Computed values

Calculations on Zr2TiB6 [P6/mmm] with r2SCAN meta-GGA yield a bulk modulus of 247 GPa. Calculations on Sc<sub>2</sub>OS [P6<sub>3</sub>/mmc] with DFT (PBE) yield a bulk modulus of 128 GPa. With DFT (PBE), we obtain for MnFe [P4/mmm] a bulk modulus of 185 GPa. Calculations on MgAu2Zn [Fm-3m] with DFT (PBE) yield a bulk modulus of 98 GPa. Calculations on W2CrB5 [Amm2] with r2SCAN meta-GGA yield a bulk modulus of 298 GPa. Calculations on MgPtCuIn [F-43m] with r2SCAN meta-GGA yield a bulk modulus of 123 GPa. Calculations on EuBe<sub>2</sub>P<sub>2</sub> [P-3m1] with r2SCAN meta-GGA yield a bulk modulus of 82 GPa. Calculations on NaAg<sub>2</sub> [Fd-3m] with r2SCAN meta-GGA yield a bulk modulus of 54 GPa. Calculations on TlBiS<sub>2</sub> [R-3m] with r2SCAN meta-GGA yield a bulk modulus of 46 GPa. In the lab, it shows a bulk modulus of 37.6 GPa. Calculations on NaBO2 [Pna21] with r2SCAN meta-GGA yield a bulk modulus of 159 GPa. With r2SCAN meta-GGA, we obtain for ScAlB2 [R3m] a bulk modulus of 139 GPa. With r2SCAN meta-GGA, we obtain for ScTiRu2 [Fm-3m] a bulk modulus of 191 GPa. With DFT (PBE), we obtain for NdMg<sub>7</sub> [P4/mmm] a bulk modulus of 37 GPa. With r2SCAN meta-GGA, we obtain for rock-salt NbC [Fm-3m] a bulk modulus of 313 GPa. In experiments on it, the bulk modulus is 296 GPa. With r2SCAN meta-GGA, we obtain for LiMgBN2 [I-4m2] a bulk modulus of 86 GPa. With r2SCAN meta-GGA, we obtain for Re<sub>2</sub>Rh<sub>2</sub>IrAl<sub>4</sub> [I4/mmm] (non-spin-polarized) a bulk modulus of 245 GPa.